First-principles data

chalcopyrite AgInTe2 (pressure: 2 GPa) was studied in HSE06, where its unit-cell parameter a equals 6.431 Å, its lattice parameter c equals 12.64 Å, its density equals 6.071 g/cm^3, its nearest-neighbor distance averaged over all atoms equals 2.764 Å, its minimum first-shell coordination distance d_min of Ag equals 2.759 Å and its longest Ag–X distance (X = first-shell neighbor) equals 2.759 Å. Experiment gives AgInTe2 (chalcopyrite, I-42d) at ambient pressure a = 6.42, c = 12.59 Å (298 K) and a density of 6.12 g/cm³ (X-ray).

Au2Cd2ScY (P4/mmm, tetragonal) (+3% (110) biaxial strain) was studied in r²SCAN, where its unit-cell parameter a equals 3.703 Å, its lattice parameter c equals 9.549 Å, its density equals 9.557 g/cm^3, its nearest-neighbor distance averaged over all atoms equals 2.981 Å, its minimum first-shell coordination distance d_min of Au equals 2.954 Å and its longest Au–X distance (X = first-shell neighbor) equals 3.703 Å.

RhBiSe (P213) (+3% biaxial strain in the (111) plane) was studied in HSE06, where its unit-cell parameter a equals 6.371 Å, its density equals 10.06 g/cm^3, its nearest-neighbor distance averaged over all atoms equals 2.603 Å, its minimum first-shell coordination distance d_min of Se equals 2.542 Å, its longest Se–X distance (X = first-shell neighbor) equals 2.762 Å and its perpendicular strain ε_⊥ along the (111) normal equals -2.350 %. Experimentally, unstrained RhBiSe (P213) has a = 6.283 Å. Experimentally, unstrained RhBiSe (pyrite type, P213) has a density of 10.47 g/cm³ (298 K, ordered, X-ray density).

Within r²SCAN, Ge6Hf2Ta (C222, orthorhombic) is found to have a unit-cell parameter a of 5.036 Å, a cell length b of 8.775 Å, a lattice parameter c of 6.919 Å, a density of 10.58 g/cm^3 and a nearest-neighbor distance averaged over all atoms of 2.705 Å.

Within r²SCAN, Ga4TiO8 (C2/m) (at 6 GPa) is found to have a unit-cell parameter a of 11.99 Å, a cell length b of 3.015 Å, a lattice parameter c of 9.468 Å, a density of 5.359 g/cm^3, a nearest-neighbor distance averaged over all atoms of 1.861 Å and a minimum first-shell coordination distance d_min of O of 1.815 Å.

Within PBEsol, Co8Cu4SiSn3 (R-3m, rhombohedral) is found to have a unit-cell parameter a of 4.075 Å, a lattice parameter c of 40.10 Å, a density of 9.585 g/cm^3, a nearest-neighbor distance averaged over all atoms of 2.423 Å, a minimum first-shell coordination distance d_min of Sn of 2.508 Å and a longest Sn–X distance (X = first-shell neighbor) of 2.896 Å.

post-perovskite GeMgO3 (Cmcm, orthorhombic) was studied in HSE06, where its unit-cell parameter a equals 2.804 Å, its cell length b equals 9.334 Å, its lattice parameter c equals 6.920 Å, its density equals 5.315 g/cm^3, its nearest-neighbor distance averaged over all atoms equals 1.925 Å and its minimum first-shell coordination distance d_min of O equals 1.896 Å. When GeMgO3 (ilmenite, R-3) is measured, the density is 4.97 g/cm³.

Within r²SCAN, GeLa2N2Rh2Si (Imma, orthorhombic) (pressure: 7.5 GPa) is found to have a unit-cell parameter a of 5.564 Å, a cell length b of 5.576 Å, a lattice parameter c of 16.63 Å, a density of 7.884 g/cm^3, a nearest-neighbor distance averaged over all atoms of 2.080 Å and a minimum first-shell coordination distance d_min of Si of 1.751 Å.

Al2Co3Ni (Cm, monoclinic) (-0.8% (100) biaxial strain) was studied in r²SCAN, where its unit-cell parameter a equals 10.68 Å, its cell length b equals 2.647 Å, its lattice parameter c equals 5.083 Å, its density equals 6.840 g/cm^3, its nearest-neighbor distance averaged over all atoms equals 2.475 Å and its minimum first-shell coordination distance d_min of Ni equals 2.463 Å.

Within r²SCAN, Cd5Hg6Se4Te8Zn (Fmm2, orthorhombic) is found to have a unit-cell parameter a of 9.066 Å, a cell length b of 9.083 Å, a lattice parameter c of 38.01 Å, a density of 6.721 g/cm^3, a nearest-neighbor distance averaged over all atoms of 2.732 Å and a minimum first-shell coordination distance d_min of Hg of 2.707 Å.

Within PBEsol, Br3RbTi (P63/mmc, hexagonal) is found to have a unit-cell parameter a of 7.576 Å, a lattice parameter c of 5.783 Å, a density of 4.309 g/cm^3 and a nearest-neighbor distance averaged over all atoms of 2.829 Å. As measured, it has a = 7.527, c = 6.316 Å (experimental cell quoted from ICSD 154257).

MoS4Se2Ta2 (P-6m2, hexagonal) was studied in r2SCAN+rVV10, where its unit-cell parameter a equals 3.321 Å, its lattice parameter c equals 19.32 Å, its density equals 6.696 g/cm^3, its nearest-neighbor distance averaged over all atoms equals 2.490 Å, its minimum first-shell coordination distance d_min of S equals 2.467 Å and its longest S–X distance (X = first-shell neighbor) equals 2.471 Å.

Within HSE06+D3, C4H4N8O2 (P21/c, monoclinic) (+2.4% uniaxial deformation along [001]) is found to have a unit-cell parameter a of 7.577 Å, a cell length b of 6.332 Å, a lattice parameter c of 7.970 Å, a density of 1.782 g/cm^3, a nearest-neighbor distance averaged over all atoms of 1.167 Å and a minimum first-shell coordination distance d_min of N of 1.020 Å. Measurements on C4H4N8O2 (P21/c) find a = 7.581, b = 6.325, c = 7.891 Å (single crystal, 153 K, single-crystal X-ray diffraction, on the paper's own axes).

Within r²SCAN, BGeSi2 (C2/m, monoclinic) is found to have a unit-cell parameter a of 6.708 Å, a cell length b of 4.939 Å, a lattice parameter c of 5.139 Å and a lattice parameter β (conventional cell) of 123.7 °.

Nb5WMo4 (P4/mmm) was studied in PBEsol, where its unit-cell parameter a equals 3.197 Å, its lattice parameter c equals 15.99 Å, its density equals 10.49 g/cm^3 and its nearest-neighbor distance averaged over all atoms equals 2.767 Å.

Within r²SCAN, In5N2Sb3 (Imm2) (at 3 GPa) is found to have a unit-cell parameter a of 3.358 Å, a cell length b of 24.35 Å, a lattice parameter c of 5.514 Å, a density of 7.125 g/cm^3, a nearest-neighbor distance averaged over all atoms of 2.456 Å and a minimum first-shell coordination distance d_min of In of 2.107 Å.

Al4Co3Rh (P4/mmm, tetragonal) (+0.75% uniaxial deformation along [001]) was studied in r²SCAN, where its unit-cell parameter a equals 2.862 Å, its lattice parameter c equals 11.52 Å, its density equals 6.822 g/cm^3, its nearest-neighbor distance averaged over all atoms equals 2.471 Å, its minimum first-shell coordination distance d_min of Rh equals 2.552 Å and its longest Rh–X distance (X = first-shell neighbor) equals 2.948 Å.

InO4Ta (Cmcm, orthorhombic) (-1.6% (001) biaxial strain) was studied in HSE06, where its unit-cell parameter a equals 5.891 Å, its cell length b equals 8.789 Å, its lattice parameter c equals 6.799 Å, its density equals 6.788 g/cm^3, its nearest-neighbor distance averaged over all atoms equals 1.878 Å and its minimum first-shell coordination distance d_min of Ta equals 1.804 Å.

Ca2HfO6Ti (I4/m, tetragonal) (pressure: 6 GPa) was studied in HSE06, where its unit-cell parameter a equals 5.421 Å, its lattice parameter c equals 7.898 Å, its density equals 5.760 g/cm^3, its nearest-neighbor distance averaged over all atoms equals 2.038 Å, its minimum first-shell coordination distance d_min of Ti equals 1.926 Å and its longest Ti–X distance (X = first-shell neighbor) equals 1.933 Å.

Cr3C2 (P4/mbm) (+1% biaxial strain in the (110) plane) was studied in r²SCAN, where its unit-cell parameter a equals 5.212 Å, its lattice parameter c equals 3.128 Å, its density equals 7.036 g/cm^3, its nearest-neighbor distance averaged over all atoms equals 1.941 Å, its minimum first-shell coordination distance d_min of Cr equals 2.107 Å and its longest Cr–X distance (X = first-shell neighbor) equals 2.221 Å. In the lab, unstrained Cr3C2 (orthorhombic, Pnma) shows a density of 6.66 g/cm³.

Within rev-vdW-DF2, Se2V (P-3m1, trigonal) (ferromagnetic order) is found to have a unit-cell parameter a of 3.326 Å, a lattice parameter c of 6.152 Å, a density of 5.885 g/cm^3 and a nearest-neighbor distance averaged over all atoms of 2.482 Å. Experiment gives Se2V (1T, P-3m1) a = 3.35, c = 6.1 Å.

Al3Co3Nb2 (P4mm, tetragonal) (+2.25% uniaxial deformation along [110]) was studied in r²SCAN, where its unit-cell parameter a equals 3.853 Å, its lattice parameter c equals 7.427 Å, its density equals 6.681 g/cm^3, its nearest-neighbor distance averaged over all atoms equals 2.560 Å, its minimum first-shell coordination distance d_min of Co equals 2.466 Å and its avg. transverse strain ε_T equals -0.550 %.

AgNiIn2 (P3m1) was studied in r²SCAN, where its unit-cell parameter a equals 3.193 Å, its lattice parameter c equals 8.688 Å, its density equals 8.575 g/cm^3, its nearest-neighbor distance averaged over all atoms equals 2.689 Å, its minimum first-shell coordination distance d_min of Ni equals 2.577 Å and its longest Ni–X distance (X = first-shell neighbor) equals 2.640 Å.

MnPSr (P4/nmm, tetragonal) (pressure: 4.5 GPa) was studied in PBEsol, where its unit-cell parameter a equals 3.700 Å, its lattice parameter c equals 8.566 Å, its density equals 4.915 g/cm^3 and its nearest-neighbor distance averaged over all atoms equals 2.497 Å.